r2SCAN+rVV10 gives Bi$_{3}$NaO$_{3}$SICl in No. 51 a density of 6.85 g/cm³, an energy above competing phases of 78 meV/atom, a cohesive energy of 3.55 eV/atom and a states at Fermi level of 0.08 per eV per atom.
r2SCAN+U predicts that the bismuth magnesium oxide Bi$_{2}$Mg$_{8}$O$_{11}$ in No. 2 has a shear modulus of 75 GPa and a Young's modulus of 179 GPa.
the study of a defect (r2SCAN+rVV10, against HSE06's band edges) predicts that interstitial H in NaAgSnTe2 in Pnma has a defect's formation energy in mid-gap, under the growth that favours it of 1.65 eV.
r2SCAN+rVV10 predicts that Sc2HfTe2 in I4/mmm has a shear modulus of 31 GPa and a Young's modulus of 74 GPa.
r2SCAN+rVV10 predicts that the (02-21) surface of Y2RuTe2 in P-3m1 (remark: perhaps lowered by a distortion) has a surface energy of 0.4 J/m2.
r2SCAN predicts that the scandium niobium fluoride Sc$_{4}$Nb$_{4}$F$_{27}$ in No. 139 has an energy of formation of -3.7 eV/atom.
r2SCAN predicts that Y$_{3}$CBi in No. 65 has a net moment of 0.0 μB/atom.
r2SCAN+rVV10 predicts that the titanium niobium sulfide TiNb$_{2}$S$_{9}$ in No. 11 has a shear modulus of 28 GPa and a Young's modulus of 70 GPa.
r2SCAN gives the yttrium cadmium oxide Y$_{2}$Cd$_{5}$O$_{8}$ in No. 71 a volume of 14 Å³/atom.
r2SCAN predicts that TiScYCaO$_{6}$ in No. 7 has a shear modulus of 98 GPa and a Young's modulus of 250 GPa.
r2SCAN predicts that spinel cobalt dioxide has a density of 4.98 g/cm³, an energy above competing phases of 151 meV/atom, a cohesive energy of 4.44 eV/atom and a states at Fermi level of 0.66 per eV per atom.
r2SCAN+rVV10 predicts that a (100) slab of titanium tungsten oxide TiWO$_{5}$ in No. 12 has a semilocal ionisation energy of 9.17 eV and a semilocal electron affinity of 7.12 eV.
r2SCAN gives Sc$_{8}$CaSiS$_{10}$ in No. 2 a shear modulus of 51 GPa and a Young's modulus of 124 GPa.
the study of doping limits (r2SCAN, against HSE06's band edges) predicts that ordered Sn$_{0.7}$Ge$_{0.3}$O$_{2}$ in No. 65 has a n-type doping limit below the conduction-band bottom of -1.81 eV.
r2SCAN+rVV10 gives Cd$_{3}$MgCa$_{8}$As$_{4}$Te$_{6}$ in No. 6 a bulk modulus of 48 GPa.
r2SCAN+rVV10 predicts that the Ba-La-Bi compound Ba$_{3}$La$_{13}$Bi$_{12}$ in No. 146 has a net moment of 0.3 μB/atom.
r2SCAN predicts that the (10-10) surface of Lu2OsAl3 in P63/mmc has a work function of 3.4 eV.
r2SCAN gives a (10$\bar{1}$) slab of zirconium nickel arsenide Zr$_{7}$Ni$_{2}$As$_{8}$ in No. 6 (non-spin-polarized) a surface energy of 1.0 J/m2.
r2SCAN+rVV10 predicts that the strontium zinc nitride Sr$_{2}$ZnN$_{2}$ in No. 139 has a net moment of 0.0 μB/atom.
r2SCAN gives the (130) surface of NaBa2Ca2B3N6 in C2/m a surface energy of 0.9 J/m2.
r2SCAN predicts that Ti$_{8}$Ba$_{4}$As$_{8}$O$_{3}$ in No. 123 has a volume of 21 Å³/atom.
r2SCAN predicts that Al$_{4}$Ru$_{10}$Ti$_{4}$CsAs$_{2}$ in No. 139 has an energy of formation of -0.7 eV/atom.
r2SCAN predicts that the Mn-Cr-Al compound Mn$_{2}$CrAl in No. 225 has a largest atomic moment of 3.73 μB, a magnetisation of 0.88 T and a size of the spin polarisation at Fermi level of 25 %.
r2SCAN gives a (114) slab of titanium germanide Ti$_{3}$Ge in No. 139 a surface energy of 1.9 J/m2.
r2SCAN predicts that a (010) slab of V-Ni-Cu compound V$_{3}$Ni$_{9}$Cu$_{2}$ in No. 65 has a surface energy of 2.2 J/m2.
r2SCAN predicts that the Pd-Pt-Zn-Pb compound PdPtZnPb in No. 63 has a density of 13.51 g/cm³, an energy above competing phases of 66 meV/atom, a cohesive energy of 3.92 eV/atom and a states at Fermi level of 0.33 per eV per atom.
HSE06 predicts that Bi2Si4O11 in P1 has a computed least direct gap of 6.00 eV.
r2SCAN gives ZrY$_{2}$Sr$_{2}$KSb$_{2}$S$_{2}$Cl in No. 129 a volume of 28 Å³/atom.
r2SCAN+rVV10 gives BiCaO$_{2}$Cl in No. 107 a net moment of 0.0 μB/atom.
r2SCAN predicts that the yttrium cobalt germanide Y$_{2}$CoGe$_{4}$ in No. 38 has a shear modulus of 55 GPa and a Young's modulus of 139 GPa.
r2SCAN gives a dilute solid solution of copper in hafnium niobium carbide HfNbC$_{2}$ in No. 194 a heat of solution of Cu of 2.66 eV, a heat of solution of Cu at saturation of 2.66 eV, a change of volume by one atom of Cu of 9.2 Å³ and an excess of the heat at saturation over that from the element of 0.00 eV.
r2SCAN predicts that HfSiSe (hafnium silicon selenide) in No. 129 has a volume of 19 Å³/atom. In experiments on it, the volume is 18.27 Å³/atom (diffraction).